Calculated properties

- tetragonal monostrontium ruthenate in No. 140, -2.4% uniaxial strain parallel to [100]: r2SCAN meta-GGA V/N 12.1 Å³/atom; vs expt.: unstrained SrRuO3 (Pnma): volume = 12.08 Å³/atom (diffraction)
- ordered In₀.₅Ga₀.₅S₀.₅Te₀.₅ in No. 6: GGA-PBE (remark: doubtful) hole effective mass (harmonic mean over directions) 1.606 mₑ
- rhombohedral double perovskite Ba₂LaIrO₆, +2.4% (0001) biaxial strain, out-of-plane dimension fixed: rSCAN electronic density of states near the Fermi level (within about 0.2 eV) 0.330 states/eV per atom, spin polarisation of the electronic states near the Fermi level -99.99 %, largest local spin magnetic moment μ_spin 1.207 μB
- zinc-blende SiGe in F-43m, at 6 GPa: GFN1-xTB (tight binding) (remark: without LO-TO splitting) highest-frequency Γ mode without LO–TO splitting 375 cm-1; vs expt.: Si0.5Ge0.5 (diamond-type random alloy, Fd-3m): highest zone-centre phonon = 490 cm⁻¹ (film, 300 K, Raman scattering)
- TiIr₃O₈ in No. 10: DFT-LDA shortest Ti nearest-neighbour distance 1.950 Å, maximum distance from Ti to its first-shell neighbors 1.971 Å
- Fe3Ge in Pm-3m: SCAN V/N 12.1 Å³/atom; vs expt.: Fe3Ge (P63/mmc): volume = 12.21 Å³/atom (diffraction)
- hafnium(IV) silicate in No. 216, -2.4% (001) biaxial strain, out-of-plane dimension fixed: GGA-PBEsol elastic strain energy 19.87 meV atom⁻¹, average in-plane stress (tensile positive) -6.032 GPa
- GaAlNP in No. 156, -2.4% uniaxial strain parallel to [11-20]: DFT-LDA (remark: without LO-TO splitting) highest-frequency Γ mode without LO–TO splitting 672 cm-1
- LiCuFBr in No. 160: PET-MAD-S 1.6 (machine-learned potential) V/N 17.7 Å³/atom
- Rh2Co3Al5 in P-6m2: PET-OMat-S (machine-learned potential) ΔE_f 0.01 eV/atom
- ordered W₀.₂₅Mo₀.₇₅S₁.₅Te₀.₅ in No. 44, (010) plane strained biaxially by -1.5%: r²SCAN+rVV10 theoretical direct band gap 0.929 eV
- Cu2AsCl in P4mm: SCAN electronic density of states near the Fermi level (within about 0.2 eV) 0.289 states/eV per atom, average electron speed at the Fermi level 5.460 10⁵ m/s
- Zn₂HgTe₃ in No. 44: HSE06@PBE theoretical direct band gap 1.035 eV
- Al₅InAs₃P₃ in No. 1, +2.4% uniaxial strain parallel to [100]: PBE0@PBE theoretical band gap 2.69 eV
- PbSi3C4 in Amm2: GFN1-xTB (tight binding) electron effective mass m* 0.38 mₑ
- Y9Sc2InN12 in C2/m, +2% uniaxial strain along [001]: PET-OMat-S (machine-learned potential) elastic strain energy 4.932 meV atom⁻¹, σ (uniaxial, tension positive) 5.685 GPa
- V₂NP in No. 166: PET-OMat-S (machine-learned potential) V/N 11.2 Å³/atom
- silver(I) nitrite in No. 44: rev-vdW-DF2 V/N 13.4 Å³/atom; vs expt.: volume = 14.10 Å³/atom (diffraction)
- Zn3Sc2O6 in R3m: GGA-PBE hole effective mass (harmonic mean over directions) 1.096 mₑ
- HfSnTe₄, free-standing 2D crystal: PBEsol+SOC (remark: doubtful) electronic density of states near the Fermi level (within about 0.2 eV) 0.330 states/eV per atom
- NiAs-type CrSb in P63/mmc, +2% uniaxial strain along [11-20], other dimensions held: r2SCAN meta-GGA net magnetization 1.55 μ_B/atom
- MnFe2Co9 in P4/mmm: MACE-MPA-0 (machine-learned potential) elastic tensor component C44 110.3 GPa
- ordered PbS₀.₅Te₀.₅ in No. 12, +1.5% uniaxial strain parallel to [001]: PET-OMat-S (machine-learned potential) V/N 31.3 Å³/atom
- Sc₂BiSbSe₄Te₂, free-standing 2D crystal, biaxially strained in plane by +1%: HSE06 hybrid DFT (remark: doubtful) ionisation energy 4.93 eV